Calculated properties

| formula | space group | case | method | result | experimental value |
|---|---|---|---|---|---|
| chalcopyrite AgInSe2 | I-42d | - | Boltzmann equation in r2SCAN+rVV10 | coherence fraction κC/(κP + κC) at 300 K from r2SCAN BTE calculations 20.19 %; ratio of largest to smallest principal lattice thermal conductivity at 300 K from the phonon Boltzmann equation at the r²SCAN level 1.03; minimum over directions of the lattice thermal conductivity κl at 300 K from r2SCAN Boltzmann transport 0.57 W/m-K; r2SCAN BTE mode-averaged phonon linewidth normalized by frequency at 300 K 6.18 %; average lattice thermal conductivity at 300 K (r2SCAN+rVV10) 0.585 W/m-K | thermal conductivity = 0.99 W/(m K) (polycrystal, 300 K) |
| Pb2MoO5 | C2/m | (110) surface plane | r2SCAN meta-GGA | surface energy γ 0.31 J/m^2 | - |
| Al3BN4 | Cm | (010) surface plane | r2SCAN meta-GGA | ionisation energy 5.46 eV | - |
| Hf2Pd3P3 | Pnma | - | DFT (PBEsol) | ρ 10.13 g cm⁻³; energy above the lowest-energy combination of other phases 71 meV/atom; density of states at the Fermi level 0.40 per eV per atom | - |